Simulation summary

Task: estimate the AM05 result for monoclinic TlLa₂NaTe₄ in No. 10 (remark: without LO-TO splitting).
Answer: highest zone-center phonon 145 cm-1

Q: What does DFT (r2SCAN) give for orthorhombic WNbGe₂Si₂ in No. 65?
A: The density of states within about 0.2 eV of the Fermi level is 0.251 states/eV per atom, the Drude plasma energy (mean over directions) is 4.252 eV and the resistivity times mean free path, ρλ (mean over directions) is 18.23 10⁻¹⁶ Ω m².

Q: What does HSE12 give for cubic Li₂CsSb in No. 225?
A: The electron effective mass is 0.37 m_e.

In experiments on Sn2F3Cl (P212121), the volume is 20.39 Å³/atom (diffraction).
Q: What does DFT (PBEsol) give for Sn2F3Cl in Cmcm (remark: doubtful: two programs disagree under PBEsol)?
A: The volume is 20.8 Å³/atom.

Q: What does hybrid DFT (HSE06) give for Pb2CaAsBr2Cl in P4/mmm?
A: The volume is 31.9 Å³/atom.

Q: What does HSEsol+SOC give for BSi2Bi in I-42d?
A: The calculated band gap is 0.00 eV.

Q: What does DFT (PBEsol) give for rhombohedral Li₂KAs in No. 160?
A: The lowest optical phonon at the zone centre (negative if imaginary) is 60.23 cm⁻¹.

Q: What does DFT (PBEsol) give for monoclinic Rb₃CsTe₄ in No. 6?
A: The volume is 39.2 Å³/atom.

Q: What does DFT (PBEsol) give for tetragonal Mg₂SbH in No. 129?
A: The lowest optical phonon at the zone centre (negative if imaginary) is -58.33 cm⁻¹.

Task: estimate the DFT (r2SCAN) result for orthorhombic Al₂InP₂N in No. 44.
Answer: shear modulus (Hill average) 55.36 GPa, Young's modulus (Hill average) 141.1 GPa, Poisson's ratio (Hill average) 0.274, Vickers hardness (empirical estimate) 8.360 GPa and longitudinal speed of sound in a polycrystal 6.925 km/s

Q: What does DD-RSH-CAM+SOC give for tetragonal Mg₄SeTe₃ in No. 121 (+1.6% biaxial strain parallel to (001), zero out-of-plane strain)?
A: The calculated smallest direct gap is 3.303 eV.

Task: estimate the TASK result for BeCdSSe in Pmm2.
Answer: hole mass (harmonic mean over directions) 0.469 m_e

Q: What does DFT (r2SCAN) give for Sr3SnSe4 in Cmmm?
A: The density is 4.786 g/cm³, the mean distance to the nearest neighbour is 3.104 Å, the lattice constant a is 8.816 Å, the lattice constant b is 12.46 Å, the lattice constant c is 4.405 Å and the mean distance from the Sr site to its 6 nearest neighbours is 3.124 Å.

Task: estimate the DFT (r2SCAN) result for cubic Ni₃MnS₄ in No. 215 ((110) biaxial strain, ε = -0.75%).
Answer: density 4.516 g/cm³, mean distance to the nearest neighbour 2.156 Å, shortest distance from Mn to its first shell of neighbours 2.140 Å, longest distance from Mn to its first shell of neighbours 2.141 Å and strain normal to the (110) plane 0.667 %

Task: estimate the hybrid DFT (HSE06) result for cubic MoYRa₂O₆ in No. 225 ((001) biaxial strain, ε = -0.75%).
Answer: volume 14.9 Å³/atom

Task: estimate the PET-MAD-S 1.6 (machine-learned potential) result for rhombohedral Mo₂TaN₃ in No. 155.
Answer: bulk modulus 237 GPa

Q: What does CAM-B3LYP give for phenacite-type trigermanium tetranitride (+1.2% shear, axes [11̄00] and [112̄0])?
A: The calculated smallest direct gap is 6.966 eV.

Q: What does optB88-vdW give for tetragonal InAu₃ in No. 139?
A: The density of states within about 0.2 eV of the Fermi level is 0.332 states/eV per atom.

Q: What does WC give for ZrRh2Pd in P4/mmm (on the lattice of TiRh2Pd)?
A: The calculated band gap is 0.00 eV.

Task: estimate the DFT (PBEsol) result for tetragonal In₃ZnRh₄V₄ in No. 107.
Answer: formation energy -0.28 eV/atom

Task: estimate the r2SCAN-L result for orthorhombic NbHf₃C₄ in No. 47.
Answer: density of states within about 0.2 eV of the Fermi level 0.217 states/eV per atom

Q: What does hybrid DFT (HSE06) give for In2GaBSbP3 in Pmm2?
A: The formation energy is -0.13 eV/atom.

Task: estimate the GFN1-xTB (tight binding) result for orthorhombic SiGe in No. 51.
Answer: volume 23.1 Å³/atom

Task: estimate the r2SCAN+rVV10 result for monoclinic ZnHg₂SeTe₂ in No. 8 (remark: doubtful: so small a gap may close between the k-points).
Answer: calculated band gap 0.02 eV

Experiment gives CdIn2Te4 (I-42m) a highest zone-centre phonon of 169 cm⁻¹ (infrared reflectivity).
Task: estimate the DFT (r2SCAN) result for defect stannite cadmium indium telluride (remark: without LO-TO splitting).
Answer: highest zone-center phonon 177 cm-1

Task: estimate the BEEF-vdW result for rhombohedral AuRbF₆ in No. 148.
Answer: lowest optical phonon at the zone centre (negative if imaginary) 65.88 cm⁻¹

Q: What does DFT (PBEsol) give for hexagonal dimolybdenum nitride in No. 194 (remark: without LO-TO splitting)?
A: The highest zone-center phonon is 573 cm-1.

When unstrained CdO (rock-salt, Fm-3m) is measured, the density is 8.15 g/cm³.
Q: What does DFT (r2SCAN) give for rhombohedral cadmium monoxide in No. 160 (uniaxially strained by +1% along [0001])?
A: The lattice constant a is 3.604 Å, the lattice constant c is 26.14 Å, the density is 6.526 g/cm³, the mean distance to the nearest neighbour is 2.195 Å, the shortest distance from Cd to its first shell of neighbours is 2.194 Å and the longest distance from Cd to its first shell of neighbours is 2.211 Å.

Task: estimate the DFT (r2SCAN) result for orthorhombic TiZrHf₂O₈ in No. 44.
Answer: calculated smallest direct gap 3.024 eV

Q: What does PET-MAD-S 1.6 (machine-learned potential) give for tetragonal AgY₂Cd in No. 123?
A: The lowest optical phonon at the zone centre (negative if imaginary) is 85.21 cm⁻¹.

Task: estimate the HSE12s result for monoclinic HgMn₂SeTe₂ in No. 8 (remark: not the ground state).
Answer: volume 31.6 Å³/atom

Q: What does MACE-MPA-0 (machine-learned potential) give for B20 cobalt monosilicide (uniaxially strained by -1.5% along [111])?
A: The volume is 10.7 Å³/atom.